Within LDA+U, the (11-20) surface of ZnGeN2 (R3m) (6.4 Å film) is found to have a valence band maximum below the vacuum level of 6.12 eV.
the Zn5S3SeTe (100) surface (Imm2, No. 44) (7.9 Å slab) was studied in LDA, where its valence band maximum below the vacuum level equals 5.25 eV.
The (11-20) surface of CaGaGeH (P3m1) (8.3 Å film) was studied in revPBE, where its valence band maximum below the vacuum level equals 4.05 eV.
The (010) surface of α-V2O5 (Pmmn) (11.6 Å film) was studied in LDA, where its valence band maximum below the vacuum level equals 6.58 eV.
the TiSiC2 (10-10) surface (P63mc, No. 186) (5.6 Å slab) was studied in PBEsol, where its valence band maximum below the vacuum level equals 5.26 eV.
Within r2SCAN+rVV10, a 2D sheet of 4H-SnS2 (2L) is found to have a valence band maximum below the vacuum level of 7.04 eV. Measurements on SnS2 (P-3m1) find an ionisation energy of 6.44 eV (single crystal, 300 K, slight surface contamination, possible band bending, XPS).
A slab cut parallel to the (010) plane of InGaAlAs3 (t_film ≈ 10 Å, surface ∥ parent {100}_tet, Sb replacing the outermost As) was studied in PBE+D3, where its valence band maximum below the vacuum level equals 4.35 eV.
the Al5InP6 (010) surface (Cm, No. 8) (11.7 Å slab) was studied in PBEsol, where its valence band maximum below the vacuum level equals 5.67 eV.
the KNaLi2Te2 (110) surface (Pmma, No. 51) (7.0 Å slab) was studied in PBEsol, where its valence band maximum below the vacuum level equals 4.45 eV.
the α-Sn (001) surface (11.4-Å-thick slab passivated with hydrogen) was studied in PBEsol, where its valence band maximum below the vacuum level equals 4.75 eV.
A 2D sheet of WS2 (P63/mmc, No. 194) (1 ML) was studied in RPBE, where its valence band maximum below the vacuum level equals 5.48 eV. In experiments on WS2 (R3m), the ionisation energy is 5.74 eV (film, 1 layer).
Within HSE06@PBE, a sheet of SnPtS4 (P2/m) (2 layers) is found to have a valence band maximum below the vacuum level of 6.69 eV.